When 3R-NbS$_2$ is calculated with LDA, the computed band gap E$_g$ is 0.00 eV. In experiments on NbS2 (phase not stated), the band gap is 0 eV (a metal, no gap). We ran PBE on TaNbO$_5$ (Pm, no. 6) (at 1.5 GPa) and found that its computed band gap E$_g$ is 1.80 eV. When HfTiW$_2$N$_4$O$_4$ (Cm, no. 8) (lattice fixed to that of HfZrW$_2$N$_4$O$_4$) is calculated with PBE, the computed band gap E$_g$ is 1.24 eV. When HfO$_2$ (Pbca, no. 61) is calculated with HSE06@PBE, the computed band gap E$_g$ is 5.81 eV. Measurements on HfO2 (phase not stated) find a band gap of 5.68 eV (approximate value). When WMoIrO$_9$ (P4mm, no. 99) (at 6 GPa) is calculated with PBEsol, the computed band gap E$_g$ is 0.00 eV. When NbN (I4$_1$md, no. 109) is calculated with LDA, the computed band gap E$_g$ is 0.28 eV. As measured, NbN (Fm-3m) has a band gap of 0 eV (a metal, no gap). We ran HSE06 on Ca$_2$ScVO$_6$ (I4/m, no. 87) (biaxially strained by +2% in the (001) plane, cell otherwise fixed) and found that its computed band gap E$_g$ is 2.80 eV. We ran PBE+D3(BJ) on GaAlAsSb (P3m1, no. 156) and found that its computed band gap E$_g$ is 0.28 eV. When MgGeSi2N4 (I-4) (at 4 GPa) is calculated with PBEsol, the computed band gap E$_g$ is 0.00 eV. We ran HSEsol on Ga2AlN3 (P3m1) (+2% biaxial strain in the (0001) plane) and found that its computed band gap E$_g$ is 3.36 eV. When Ga2AlN3 (alloy, P63mc) is measured, the band gap is 4.09 eV (film, photoluminescence peak). When rock-salt KCl (Fm-3m) is calculated with PBE0, the computed band gap E$_g$ is 7.13 eV. Experiment gives KCl (Fm-3m) a band gap of 8.5 eV (NaCl structure, approximate value). When Re3MoO12 (P4/mmm) (on the lattice of W3MoO12) is calculated with MS2, the computed band gap E$_g$ is 0.00 eV. We ran rev-vdW-DF2 on YSc2N3 (Immm) (at 4 GPa) and found that its computed band gap E$_g$ is 0.00 eV. When Sr$_2$OsH$_6$ (Fm$\bar{3}$m, no. 225) is calculated with HSE06@PBE, the computed band gap E$_g$ is 3.69 eV. When MoSSe (P6$_3$mc, no. 186) is calculated with PBE+D3(BJ), the computed band gap E$_g$ is 0.69 eV. In the lab, MoSSe (P3m1) shows an optical gap of 1.68 eV (film, 1 layer, photoluminescence). When Li$_8$TiO$_6$ (P6$_3$cm, no. 185) is calculated with PBE+U, the computed band gap E$_g$ is 4.53 eV. We ran MS2 on Hg$_5$SSe$_2$Te$_2$ (Imm2, no. 44) and found that its computed band gap E$_g$ is 0.00 eV. We ran HSE06@PBE on SnMgO$_2$ (P4/nmm, no. 129) and found that its computed band gap E$_g$ is 2.09 eV. When HgZnTe$_2$ (P$\bar{4}$m2, no. 115) is calculated with PBE+D4, the computed band gap E$_g$ is 0.22 eV. We ran r²SCAN on NbSiC$_2$ (P3m1, no. 156) (under biaxial strain of +1.6% in the (0001) plane) and found that its computed band gap E$_g$ is 0.00 eV. We ran LDA on W$_2$SSe$_3$ (Pmn2$_1$, no. 31) (biaxially strained by -2.25% in the (001) plane, cell otherwise fixed) and found that its computed band gap E$_g$ is 0.80 eV. We ran PBE0 on SnSiO$_4$ (Cmmm, no. 65) and found that its computed band gap E$_g$ is 4.78 eV. We ran r²SCAN on LiAuSb (P4/nmm, no. 129) (under biaxial strain of -3% in the (100) plane) and found that its computed band gap E$_g$ is 0.00 eV. We ran LDA on CoMg$_2$ (P$\bar{3}$m1, no. 164) and found that its computed band gap E$_g$ is 0.00 eV. When a sheet of WSSe is calculated with revPBE, the computed band gap E$_g$ is 1.84 eV. When Ge$_4$SSe$_2$Te (Pm, no. 6) (-0.5% uniaxial deformation along [010]) is calculated with HSE06@PBE, the computed band gap E$_g$ is 0.88 eV. When In$_2$AlGaAsSb$_3$ (Amm2, no. 38) (shear strain of +3.6% between the [001] and [010] directions) is calculated with HSEsol (remark: doubtful: the step to a band edge, which was taken from another method's bands, may not hold here), the computed band gap E$_g$ is 0.00 eV. We ran HSE06@PBE on AlBP$_2$ (P3m1, no. 156) and found that its computed band gap E$_g$ is 1.09 eV. When InGa$_3$Al$_2$P$_6$ (P$\bar{4}$m2, no. 115) is calculated with PBE0@PBE, the computed band gap E$_g$ is 2.74 eV. When NaMgSb (P4/nmm, no. 129) (under biaxial strain of -2.4% in the (001) plane) is calculated with PBE+D4, the computed band gap E$_g$ is 0.94 eV. We ran HSE06 on beta-MgH$_2$ (Pa$\bar{3}$, no. 205) and found that its computed band gap E$_g$ is 3.60 eV. We ran r²SCAN on CsCl-type RbI (Pm$\bar{3}$m, no. 221) and found that its computed band gap E$_g$ is 4.15 eV. Measurements on RbI (rocksalt, Fm-3m) find a band gap of 6.1 eV.